DFT results

β-Li₃PO₄ [Pmn2₁] was studied in r2SCAN+rVV10, where its volume per atom equals 9.5 Å³/atom. Measurements on Li3PO4 (Pmn21) find a volume of 9.72 Å³/atom (diffraction).
Within DFT-r2SCAN, ScPtZn [I4mm] is found to have a volume per atom of 16.6 Å³/atom.